Simulation summary

Task: estimate the PET-OMat-S (machine-learned potential) result for bcc W (+1% biaxial strain parallel to (001)).
Answer: energy relative to the unstrained cell 5.244 meV/atom and mean in-plane stress, positive in tension 5.132 GPa

Q: What does PET-OMat-S (machine-learned potential) give for NbWO5 in I4mm (at 2 GPa)?
A: The volume is 18.9 Å³ per atom.

When CuGa2O4 (Fd-3m) is measured, the formation enthalpy is -1.8182 eV/atom (298 K).
Task: estimate the MACE-MPA-0 (machine-learned potential) result for spinel CuGa$_{2}$O$_{4}$.
Answer: formation energy -1.58 eV per atom

Task: estimate the PBEsol result for Hg2SSe in Pmn21.
Answer: volume 27.2 Å³ per atom

Task: estimate the PET-MAD-S 1.6 (machine-learned potential) result for AgCu4As3S4 in Pm (+1.5% biaxial strain in the (001) plane).
Answer: energy relative to the unstrained cell 2.580 meV/atom and mean in-plane stress, positive in tension 1.407 GPa

Experiment gives Si (Fd-3m) a volume of 20.02 Å³/atom (298 K, diffraction).
Q: What does PBEsol give for hexagonal diamond Si in P63/mmc?
A: The volume is 20.1 Å³ per atom.

Q: What does PET-OMat-S (machine-learned potential) give for AgCuPdSn in F$\bar{4}$3m, #216?
A: The volume is 16.7 Å³ per atom.

Task: estimate the PBEsol result for Y$_{2}$BiO$_{2}$ in I4/mmm, #139 (+1.5% biaxial strain parallel to (001)) (remark: doubtful).
Answer: density of states within about 0.2 eV of the Fermi level 0.123 states/eV per atom

Q: What does r2SCAN give for CaBaHfZrO$_{6}$ in Pm, #6 (+2% strain applied along the [100] axis)?
A: The electron effective mass is 0.71 electron masses.

Q: What does BLYP give for InOH in Fddd?
A: The computed smallest direct gap is 2.106 eV.

Q: What does PET-OMat-S (machine-learned potential) give for CrFeB$_{8}$ in C2/m, #12?
A: The volume is 7.4 Å³ per atom.

Q: What does PBEsol give for CoCuSn$_{8}$ in C222, #21?
A: The density is 7.930 g/cm³, the mean distance to the nearest neighbour is 2.675 Å, the lattice constant a is 6.287 Å, the lattice constant b is 11.40 Å, the lattice constant c is 6.267 Å and the mean distance from the Cu site to its 8 nearest neighbours is 2.767 Å.

Q: What does PBE give for Pt$_{2}$PbSi in Pmc2$_{1}$, #26?
A: The formation energy is -0.28 eV per atom.

Q: What does PET-OMat-S (machine-learned potential) give for Co2Ag2AlAs in P3m1 (+1.5% uniaxial strain along [0001])?
A: The volume is 15.4 Å³ per atom.

Task: estimate the EAM (force field) result for FeAg in P4/mmm (remark: without LO-TO splitting).
Answer: highest zone-center phonon 222 cm⁻¹

Q: What does PBE give for ordered Hf$_{0.25}$Zr$_{0.75}$S$_{2}$ in P1, #1 (-2.4% strain applied along the [100] axis)?
A: The longest distance from Zr to its first shell of neighbours is 2.706 Å and the mean transverse strain is 0.488 %.

Task: estimate the PBEsol result for SnHfO$_{4}$ in P$\bar{4}$2$_{1}$m, #113 (-3% strain applied along the [110] axis).
Answer: computed band gap 2.67 eV

Q: What does PET-OMat-S (machine-learned potential) give for RuCoRh in I4mm, #107?
A: The elastic constant C44 is 188.3 GPa, the Poisson's ratio (Hill average) is 0.227, the longitudinal speed of sound in a polycrystal is 6.008 km/s, the transverse speed of sound in a polycrystal is 3.570 km/s and the elastic Debye temperature is 502.2 K.

Q: What does PBEsol give for ScGa$_{2}$AlO$_{6}$ in R3, #146?
A: The hole mass (harmonic mean over directions) is 2.071 m_e.

Q: What does PBE give for In$_{6}$PAs$_{3}$Sb$_{2}$ in P3m1, #156 (-3.6% biaxial strain parallel to (0001))?
A: The lattice constant a is 4.281 Å, the lattice constant c is 22.26 Å, the density is 5.585 g/cm³, the mean distance to the nearest neighbour is 2.652 Å, the shortest distance from As to its first shell of neighbours is 2.642 Å and the longest distance from As to its first shell of neighbours is 2.670 Å.

Task: estimate the PBE result for Pd4GeSn in P-6m2 (remark: doubtful: it includes the strain energy of another functional's geometry).
Answer: formation energy -0.40 eV per atom

Task: estimate the PET-MAD-S 1.6 (machine-learned potential) result for Zr$_{2}$HfCN$_{2}$ in I4/mmm, #139.
Answer: shear modulus (Hill average) 151.0 GPa, Young's modulus (Hill average) 365.6 GPa, elastic constant C11 402.0 GPa, elastic constant C12 167.3 GPa, elastic constant C13 69.10 GPa and elastic constant C33 478.2 GPa

Q: What does PET-MAD-S 1.6 (machine-learned potential) give for GaAl$_{2}$BAs$_{4}$ in Cm, #8?
A: The volume is 20.8 Å³ per atom.

Task: estimate the PET-OMAD-S (machine-learned potential) result for CuAgAs2S2 in Pmn2_1, No. 31 (-1.5% uniaxial strain along [100]).
Answer: volume 20.6 Å³ per atom

Q: What does BLYP give for a sheet of Zr2PtSe6 (on the lattice of HfZr2Se6)?
A: The electron affinity is 4.48 eV.

Experimentally, SnS (Pnma) has a smallest direct gap of 1.28 eV (orthorhombic puckered-layer (Pmcn), 300 K, polarized reflection/transmission).
Task: estimate the LDA result for orthorhombic SnS in Pnma, #62.
Answer: computed smallest direct gap 0.570 eV

Q: What does PBE+D3(BJ) give for In$_{2}$Ga$_{2}$SSe$_{3}$ in P3m1, #156?
A: The bulk modulus is 30 GPa.

Experimentally, SrSe (Fm-3m) has a zone-centre TO phonon of 141 cm⁻¹.
Task: estimate the PET-OMat-S (machine-learned potential) result for B1 SrSe (remark: without LO-TO splitting).
Answer: highest zone-center phonon 126 cm⁻¹

Q: What does PBE+D3(BJ) give for W$_{3}$MoS$_{7}$Se in P3m1, #156 (-0.5% strain applied along the [1$\bar{1}$00] axis)?
A: The hole mass (harmonic mean over directions) is 0.861 m_e, the energy relative to the unstrained cell is 0.354 meV/atom and the uniaxial stress, positive in tension is -1.164 GPa.

Q: What does rev-vdW-DF2 give for WMoS3Se in R3m (-1.5% biaxial strain in the (0001) plane)?
A: The volume is 18.1 Å³ per atom.

Task: estimate the r2SCAN result for La$_{2}$YAl$_{3}$O$_{9}$ in P$\bar{3}$m1, #164 (+0.8% strain applied along the [11$\bar{2}$0] axis).
Answer: lattice constant a 5.313 Å, lattice constant c 6.487 Å, density 6.165 g/cm³, mean distance to the nearest neighbour 2.027 Å, shortest distance from O to its first shell of neighbours 1.870 Å and longest distance from O to its first shell of neighbours 1.886 Å

Task: estimate the PET-OMAD-S (machine-learned potential) result for ordered In$_{0.5}$Ga$_{0.5}$Sb in Cm, #8 (under biaxial strain of +2.4% in the (100) plane, other dimensions fixed).
Answer: energy relative to the unstrained cell 11.67 meV/atom and mean in-plane stress, positive in tension 2.345 GPa